A 2D form of ordered InTe0.5Se0.5 was studied in DFT-LDA, where its electron affinity (EA) equals 4.12 eV.
cubic Zr2LaKO6 in Fm-3m, no. 225 was studied in LDA+U (remark: doubtful), where its harmonic mean of the directional hole effective masses equals 1.319 m0.
Experiment gives CuGaTe2 (I-42d) a band gap of 1.23 eV (chalcopyrite). Within PBE+D3(BJ), chalcopyrite copper gallium telluride is found to have a computed min. direct gap of 0.190 eV.
rhombohedral NiMn2Nb in R-3m, no. 166 was studied in GGA-PBE, where its magnetic moment equals 0.99 μ_B/atom.
TaNb3As2P2 in Cm was studied in GGA-PBEsol, where its unit-cell edge length a equals 11.94 Å, its b equals 3.376 Å, its lattice constant c equals 6.755 Å, its theoretical density equals 8.543 g/cm3, its average nearest-neighbour interatomic distance equals 2.545 Å and its lattice parameter β (conventional cell) equals 106.5 deg.
Within PET-OMAD-S (machine-learned potential), monoclinic ordered Sc0.5Ga0.125Al0.375N in Pm, no. 6 (under uniaxial strain of -2% in the [100] direction) is found to have a strain-induced change in total energy of 5.295 meV/atom and a σ_uniaxial (tensile > 0) of -8.614 GPa.
tetragonal ordered Hf0.75Zr0.25N in I4/mmm, no. 139 (+2.4% (110) biaxial strain) was studied in PET-OMat-S (machine-learned potential), where its cell volume per atom equals 12.1 Å³/atom.
A 2D form of germanium monoselenide was studied in GGA-PBE, where its electron affinity (EA) equals 3.39 eV.
Within GGA-PBEsol, kesterite CZTSe (under uniaxial strain of -2.25% in the [001] direction) is found to have a strain-induced change in total energy of 1.382 meV/atom and a σ_uniaxial (tensile > 0) of -0.816 GPa.
Within revPBE+D3(BJ), CuSbF2Br2 in P4mm is found to have a DOS within ~0.2 eV of EF of 0.137 states/eV per atom.
Within GGA-PBE, PtAgCuAl in F-43m (on the lattice of NiAgCuAl) is found to have a computed energy band gap of 0.00 eV.
tetragonal Al2CoCu in P4/mmm, no. 123 was studied in r2SCAN meta-GGA, where its cell volume per atom equals 12.1 Å³/atom.
trigonal Cd6S5Se in P3m1, no. 156 was studied in Stillinger-Weber (force field), where its cell volume per atom equals 25.3 Å³/atom.
As measured, Bi0.5Na0.5TiO3 (rhombohedral perovskite, R3c) at ambient pressure has a band gap of 3.07 eV (powder, UV-vis absorption). tetragonal NBT in P4mm, no. 99 (at p = 4 GPa) was studied in DFT-LDA, where its computed min. direct gap equals 2.314 eV.
Within GGA-PBE, orthorhombic V3TaO8 in Cmmm, no. 65 is found to have an enthalpy of formation of -2.49 eV atom⁻¹.
triclinic ordered Hf0.75Zr0.25O2 in P-1, no. 2 (P-1 ordered phase, 46% dissimilar pairs) was studied in MACE-MPA-0 (machine-learned potential), where its cell volume per atom equals 11.9 Å³/atom.
Within r2SCAN meta-GGA, tetragonal NiBa3P2O in P4/mmm, no. 123 is found to have a DOS within ~0.2 eV of EF of 0.186 states/eV per atom, a spin polarization near the Fermi level of -19.11 % and a maximum site-projected spin moment of 1.044 μ_B.
Within r2SCAN meta-GGA, a 2D form of HfSrTe6 (+1% in-plane biaxial strain) is found to have a DOS within ~0.2 eV of EF of 0.360 states/eV per atom.
rhombohedral AlInZn3O6 in R3m, no. 160 was studied in GGA-PBEsol, where its cell volume per atom equals 11.9 Å³/atom.
Within RPBE, hexagonal AuPt in P-6m2, no. 187 is found to have a cell volume per atom of 17.2 Å³/atom.
InAlAsP in Pmm2 (on the lattice of InGaAsP) was studied in HSE06 hybrid DFT, where its computed energy band gap equals 1.80 eV.
Experiment gives Cu3Au (Pm-3m) at ambient pressure a volume of 13.08 Å³/atom (diffraction). L12 Cu3Au (at p = 8 GPa) was studied in r2SCAN meta-GGA, where its cell volume per atom equals 12.5 Å³/atom.
trigonal Ga2AlIn3N6 in P31m, no. 157 was studied in DFT-LDA, where its cell volume per atom equals 12.8 Å³/atom.
Within PET-MAD-S 1.6 (machine-learned potential), monoclinic ordered NiGe0.5Si0.5 in P21, no. 4 (+0.5% (001) biaxial strain) (remark: doubtful: it relaxed to a cell whose proportions differ from the given one's by over 8%) is found to have a cell volume per atom of 12.3 Å³/atom.
Within r2SCAN meta-GGA, trigonal InSbNAs in P3m1, no. 156 (in the unit cell of InGaNAs) is found to have a minimum optical phonon frequency ω_min at the Γ point (imaginary modes negative) of 48.30 1/cm.
HfO2 in P42/nmc (+2.4% uniaxial strain along [001]) was studied in MACE-MPA-0+D3(BJ) (machine-learned potential), where its strain-induced change in total energy equals 5.254 meV/atom and its σ_uniaxial (tensile > 0) equals 6.028 GPa.
monoclinic Pb3Cd4Sr4Te3 in Cm, no. 8 (-1.5% (001) biaxial strain) was studied in GGA-PBE, where its unit-cell edge length a equals 17.14 Å, its b equals 4.444 Å, its lattice constant c equals 14.36 Å, its theoretical density equals 6.366 g/cm3, its average nearest-neighbour interatomic distance equals 3.100 Å and its minimum first-shell distance around Pb equals 2.925 Å.
Within GGA-PBE, RuNiGe2 in P4/mmm (+3% biaxial strain in the (001) plane) (remark: without LO-TO splitting) is found to have a highest phonon wavenumber at q = 0 (without LO–TO splitting) of 244 1/cm.
A 2D form of LiF2 was studied in r2SCAN meta-GGA (remark: doubtful), where its DOS within ~0.4 eV of EF equals 1.281 states/eV per atom.
Within PBEsol+D3(BJ), hexagonal CuAuRb6O2 in P-6m2, no. 187 is found to have a computed min. direct gap of 1.067 eV.
Na3VO4 in I-42m was studied in DFT-LDA, where its minimum optical phonon frequency ω_min at the Γ point (imaginary modes negative) equals 131.4 1/cm.
Within PBE+D3(BJ), orthorhombic Mo3NbSe8 in Pmm2, no. 25 is found to have a cell volume per atom of 19.9 Å³/atom.